DFT results

SOGGA run on B2 PdIn, +2.25% axial strain in the [111] direction finished: lowest optical-branch frequency at the BZ center (negative for an imaginary mode) = 132.0 cm-1
HSE06 run on tetragonal Br5 Cl1 Cs2 Ir1 [I4mm] finished: largest local spin magnetic moment μ_spin = 0.667 μ_B
DSH run on CaPbC4N4S4 [C2] finished: calculated bandgap energy = 4.75 eV
HSE06 run on tetragonal Fe1 Ru1 Sc2 [P4/mmm] (remark: doubtful) finished: V/N = 17.1 Å3/atom
PBEsol run on orthorhombic Ag3 Al1 In2 Pd3 Pt3 [Cmm2] (remark: without LO-TO splitting) finished: maximum zone-center phonon frequency (no LO-TO splitting) = 282 cm-1
MACE-MPA-0 (machine-learned potential) run on tetragonal V2 W1 [I4/mmm], at the lattice parameters of Ta₂W (remark: without LO-TO splitting) finished: maximum zone-center phonon frequency (no LO-TO splitting) = 153 cm-1
mBEEF run on Rh5Zn [P4/mmm], +0.8% biaxial strain in the (001) plane finished: V/N = 13.6 Å3/atom
PBEsol run on monoclinic ordered GaP₀.₅Sb₀.₅ [Cm] finished: V/N = 24.0 Å3/atom
HSE06 run on orthorhombic Br1 Cl3 Pd1 Tl2 [Amm2] finished: calculated bandgap energy = 1.97 eV
PBEsol run on HfAuNiCu [Pmmm] (remark: without LO-TO splitting) finished: maximum zone-center phonon frequency (no LO-TO splitting) = 199 cm-1
vdW-DF-C09 run on tetragonal Ba3 Cu2 O5 S2 Sc2 [I4/mmm], ε = -2.25% along [001], all other strain components zero finished: calculated direct band gap = 1.873 eV; vs measured: unstrained Ba3 Cu2 O5 S2 Sc2 (I4/mmm): band gap 3.27 eV (powder, diffuse reflectance)
PET-MAD-S 1.6 (machine-learned potential) run on NaLiGeF6 [P312] finished: bulk modulus K = 39 GPa
optPBE-vdW run on SrAl4S7 [C2/c] finished: conduction-band effective mass = 0.32 m0
PBEsol run on AuGaSe2 [C2] finished: elastic Debye temperature θD = 161.0 K
LDA run on TiAl3-type Pd3In [I4/mmm], +2% biaxial strain in the (110) plane finished: V/N = 15.5 Å3/atom
HSE06 run on orthorhombic Bi3 Ca2 Cd2 K4 Sb1 [Fmm2] finished: calculated bandgap energy = 0.75 eV
r²SCAN run on trigonal ordered PbBe₂S₁.₅Se₁.₅ [P3m1], at the lattice parameters of Hg₂Be₄S₃Se₃ finished: average nearest-neighbor distance = 2.176 Å, average Pb-site bond length (4 nearest neighbors) = 2.705 Å
PBEsol run on hexagonal As4 Br1 K1 O6 [P6/mmm] finished: calculated direct band gap = 3.179 eV
PBEsol run on orthorhombic Ag1 K2 Sb1 [Cmcm], ε = -2.25% along [100], all other strain components zero (remark: without LO-TO splitting) finished: maximum zone-center phonon frequency (no LO-TO splitting) = 198 cm-1
vdW-DF-cx run on rhombohedral Mn1 O3 Pt1 [R-3] (remark: doubtful: it includes the strain energy of another functional's geometry) finished: formation energy = -0.95 eV atom⁻¹
LDA run on tetragonal Cu1 In1 Ni2 [P4/mmm] (remark: without LO-TO splitting) finished: maximum zone-center phonon frequency (no LO-TO splitting) = 259 cm-1
MACE-MPA-0 (machine-learned potential) run on tetragonal Ag2 Au1 Mn1 S4 [I-42m] (remark: doubtful: it relaxed to a cell whose proportions differ from the given one's by over 8%) finished: V/N = 22.2 Å3/atom
PBEsol+SOC run on tetragonal Cu2 Mn1 Pt1 [I4/mmm] finished: near-Fermi-level density of states (DOS, window half-width ≈ 0.2 eV) = 0.427 states/eV per atom, largest local spin magnetic moment μ_spin = 3.645 μ_B, largest magnitude of the atomic orbital moment μL = 0.015 μ_B
MACE-MPA-0 (machine-learned potential) run on monoclinic B1 In2 N1 P2 [Cm], -1.5% axial strain in the [001] direction finished: strain-induced change in total energy = 0.560 meV/atom, axial stress under uniaxial loading (tensile positive) = -0.671 GPa
PBEsol run on tetragonal Cu4 Ti3 [I4/mmm], (001) plane strained biaxially by -2% finished: calculated bandgap energy = 0.00 eV
SevenNet-0 (machine-learned potential) run on cubic Al1 Mg2 O6 Ta1 [Fm-3m] finished: formation energy = -2.49 eV atom⁻¹
MACE-MPA-0 (machine-learned potential) run on orthorhombic O4 Pb1 Si1 [P222₁] finished: V/N = 19.0 Å3/atom
LDA run on monoclinic Ag1 Ge1 S2 Se1 [C2/m], (001) plane strained biaxially by +3% finished: near-Fermi-level density of states (DOS, window half-width ≈ 0.2 eV) = 0.605 states/eV per atom
HSE06 run on trigonal Pt2 S2 Te4 Zr1 [P3m1], (0001) plane strained biaxially by +1.5% finished: near-Fermi-level density of states (DOS, window half-width ≈ 0.2 eV) = 0.291 states/eV per atom
HSE06 run on tetragonal Hf2 Pd1 W1 [P4/mmm], +3% axial strain in the [110] direction finished: V/N = 18.5 Å3/atom
LDA run on hexagonal Al1 Ti1 Zn1 [P-6m2] finished: near-Fermi-level density of states (DOS, window half-width ≈ 0.2 eV) = 0.444 states/eV per atom, mean Fermi velocity ⟨vF⟩ = 3.544 10⁵ m/s
HSE06 run on γ-TeO₂, ε = -3.6% along [100], all other strain components zero finished: calculated bandgap energy = 4.23 eV; vs measured: unstrained TeO2 (amorphous): optical gap 3.79 eV (bulk glass)